Calculated properties

1. ScInAl2N4 (P4mm): GW (G0W0 from PBE) calculated min. direct gap 2.063 eV
2. CsCl-type BrRb (Pm-3m, No. 221), on the lattice of CsBr: PBE0 calculated min. direct gap 5.739 eV [observed: unstrained BrRb (Fm-3m): optical gap = 6.6 eV (lowest absorption peak)]
3. trigonal STeZn2 (P3m1, No. 156), at 2 GPa: DFT-PBEsol calculated min. direct gap 0.261 eV
4. NaCl-type CaSe, at 6 GPa: GW (G0W0 from PBE) calculated min. direct gap 4.340 eV [observed: CaSe (Fm-3m) at ambient pressure: smallest direct gap = 4.9 eV]
5. tetragonal BGaP2 (P-4m2, No. 115): B3PW91 calculated min. direct gap 1.948 eV
6. dolomite CaMgC2O6 (R-3), -1% biaxial strain in the (0001) plane: DFT-PBE calculated min. direct gap 5.481 eV
7. trigonal AlB2N2P (P3m1, No. 156), +1.5% biaxial strain in the (0001) plane: DFT (LDA) (remark: doubtful: the gap is so narrow that the bands may be crossed or inverted) calculated min. direct gap 1.506 eV
8. orthorhombic AlGaN2 (Pmc21, No. 26): HSE06@PBE calculated min. direct gap 4.360 eV
9. antifluorite Li2Te, at 3 GPa: PW91 calculated min. direct gap 3.642 eV
10. tetragonal PbTiO3 (P4mm), -2.4% biaxial strain in the (001) plane: GW (G0W0 from PBE) calculated min. direct gap 4.610 eV
11. GaAl3Sb4 (I-42m): DFT-PBEsol calculated min. direct gap 0.935 eV
12. rutile SnO2 (P42/mnm), +2.25% biaxial strain in the (001) plane, other dimensions held: DFT-PBE calculated min. direct gap 0.290 eV [observed: unstrained SnO2 (rutile, P42/mnm): band gap = 3.6 eV (direct, low temperature)]
13. trigonal CdMgS2 (P3m1, No. 156), +1.5% uniaxial strain along [0001]: PBE+D3(BJ) calculated min. direct gap 1.952 eV
14. GeS2-II: HSE06@PBE calculated min. direct gap 3.740 eV
15. cubic Au2S (Pn-3m, No. 224): HSE06@PBE calculated min. direct gap 2.568 eV
16. trigonal Al2O7Rb2Sb2 (P-3m1, No. 164), on the lattice of K2Sb2Al2O7: DFT-HSE06 calculated min. direct gap 4.730 eV